Pb2HfTiO6 (P4/mmm)
functional: PBEsol
lowest zone-centre optic mode frequency (negative when imaginary): -194.6 cm-1

hexagonal NbSiC₂ (P6₃mc)
functional: PBEsol
remark: without LO-TO splitting
highest Γ-point phonon frequency: 705 cm-1

germanium phosphide, two-dimensional crystal, ε_biax = +2.25% in plane
functional: PBEsol
electron affinity χ: 4.33 eV

tetragonal Al₂LuLaO₆ (I4̄2m), (001) biaxial strain, ε∥ = +3%, ε⊥ = 0
functional: PBE
strain energy per atom: 21.98 meV per atom
⟨σ∥⟩ (tension positive): 10.13 GPa

Cu (Fm-3m)
functional: WC+SOC
density of states at the Fermi level: 0.319 states/eV per atom
mean magnitude of the group velocity on the Fermi surface: 10.80 10⁵ m/s

orthorhombic MoW₂NbS₈ (Pmm2)
functional: GFN1-xTB (tight binding)
remark: without LO-TO splitting
highest Γ-point phonon frequency: 428 cm-1

PtSSe (P3m1)
functional: PBE+D3(BJ)
lattice parameter a: 3.676 Å
c: 18.86 Å
ρ_calc: 9.213 g/cm3
average nearest-neighbour interatomic distance: 2.456 Å
shortest S nearest-neighbour distance: 2.419 Å
longest center-to-vertex distance in the S coordination polyhedron: 2.428 Å

cubic GdRb₃Cl₆ (Fm3̄m)
functional: PBE+U
maximum site-projected spin moment: 6.850 μB

ScBiSnTe₄, two-dimensional crystal
functional: MACE-MPA-0 (machine-learned potential)
formation energy per atom: -0.60 eV/atom

TaNbV2N4 (Pmm2)
functional: PBEsol
volume: 9.6 Å3/atom

tetragonal In₂CaSe₄ (I4̄2m)
functional: LAK
harmonic mean of the directional hole effective masses: 1.504 mₑ

monoclinic ordered Zr₀.₅Ti₀.₅N (C2/m)
functional: PBE
electronic density of states near the Fermi level (within about 0.4 eV): 0.422 states/eV per atom

cubic PtNa₂Cl₆ (Fm3̄m)
functional: PBEsol
volume: 23.7 Å3/atom

fcc potassium
functional: r2SCAN+rVV10
calculated band-gap energy: 0.00 eV
lab value: K (Im-3m): band gap 0 eV (a metal, no gap)

monoclinic TiTa₂C₃ (C2/m), uniaxial strain ∥ [100]: -4.5%
functional: PBEsol
longest center-to-vertex distance in the C coordination polyhedron: 2.243 Å
mean lateral strain ε_lat: 0.889 %

FeOCl-type titanium nitride bromide, (001) biaxial strain, ε∥ = +1.5%, ε⊥ = 0
functional: HSEsol
calculated band-gap energy: 1.40 eV